Simulation summary

| Formula | Symmetry | System | Theory | Remark | Result | measured |
|---|---|---|---|---|---|---|
| BaAsF | Cmcm, #63 | - | TPSS | doubtful: the k-mesh, or the interpolation on it, may be too coarse | density of states within about 0.2 eV of the Fermi level 0.173 states/eV per atom | - |
| ScRu₂As₂ | I4/mmm, #139 | - | DFT-LDA | - | calculated band gap 0.00 eV | - |
| CrFe5Al2 | I4/mmm | -2.4% uniaxial strain along [001] | PET-OMat-S (machine-learned potential) | - | volume 11.3 Å³/atom | - |
| PtAg₃ | Pm3̄m, #221 | - | optB86b-vdW | - | volume 16.5 Å³/atom | - |
| Y₄ZnPdAu₂Al₈ | Cm, #8 | ε_[001] = +3%, uniaxial | r2SCAN meta-GGA | - | calculated band gap 0.00 eV | - |
| La₂N₃ | P3̄m1, #164 | - | DFT-LDA | - | volume 16.2 Å³/atom | - |
| Y₂Sc₂O | P4/mmm, #123 | at p = 4 GPa | r2SCAN-L | - | volume 20.6 Å³/atom | - |
| Sc₅RhAu₄ | P4/mmm, #123 | using the Sc₅RhPd₄ cell parameters | PBEsol+DMFT | - | largest lasting moment of a d shell in the paramagnet 0.045 μB; largest instantaneous moment of a d shell 1.177 μB; mass enhancement of the quasiparticles 1.014 | - |
| zinc-blende TaC | - | - | LAK | - | volume 14.3 Å³/atom | TaC (Fm-3m): volume = 11.04 Å³/atom (diffraction) |
| ZnSnBi₂ | Pmmn, #59 | - | r2SCAN meta-GGA | - | volume 27.5 Å³/atom | - |
| CaZnGe | P6₃/mmc, #194 | - | HSE06 hybrid DFT | - | calculated band gap 0.00 eV | - |
| beta-berlinite (AlPO₄) | - | (0001)-plane biaxial strain: +2%, cell clamped out of plane | DFT (PBEsol) | - | mean electron effective mass 0.53 m_e | - |
| ZrFe2Sn | Fm-3m | on the lattice of ZrRu2Sn | r2SCAN+SOC | - | density of states within about 0.2 eV of the Fermi level 1.253 states/eV per atom; largest spin moment on one atom 2.660 μB; largest orbital moment on one atom, in size 0.114 μB | - |
| Au₃SbO₄ | P4̄3n, #218 | - | r2SCAN meta-GGA | - | density of states within about 0.4 eV of the Fermi level 0.490 states/eV per atom | - |
| TiNb5Al2 | P-4m2 | - | r2SCAN meta-GGA | - | density 6.798 g/cm³; mean distance to the nearest neighbour 2.645 Å; lattice constant a 5.157 Å; lattice constant c 5.202 Å; mean distance from the Nb site to its 14 nearest neighbours 3.006 Å | - |
| ZrS3 | P21/m | -1.5% uniaxial strain along [001] | r2SCAN+rVV10 | - | mean electron effective mass 0.76 m_e | - |
| Pb₂ZrTiO₆ | P4/mmm, #123 | - | GW (G₀W₀@HSE06) | - | calculated smallest direct gap 3.400 eV; median energy of the optical transitions 7.689 eV | - |
| BeCd3Te3S | R3m | - | PET-OMAD-S (machine-learned potential) | - | bulk modulus 48 GPa | - |
| WReS2Se2 | P3m1 | - | r2SCAN+D3(BJ) | - | density of states within about 0.2 eV of the Fermi level 0.612 states/eV per atom | - |
| VCrGaC | P6₃mc, #186 | - | r2SCAN meta-GGA | - | lattice constant a 2.896 Å; lattice constant c 12.52 Å; density 6.744 g/cm³; mean distance to the nearest neighbour 2.139 Å | - |
| TaRuP | Pnma, #62 | - | HSE06 hybrid DFT | - | calculated band gap 0.00 eV | - |
| IrZn₇ | Fm3̄m, #225 | - | mBEEF | - | volume 13.9 Å³/atom | - |
| GaPO₄ | P6₂22, #180 | - | DD-RSH-CAM | - | calculated band gap 9.68 eV | GaPO4 (P3121): band gap = 7.1 eV |
| LiCdBN₂ | I4̄m2, #119 | - | HSE06 hybrid DFT | - | bulk modulus 83 GPa | - |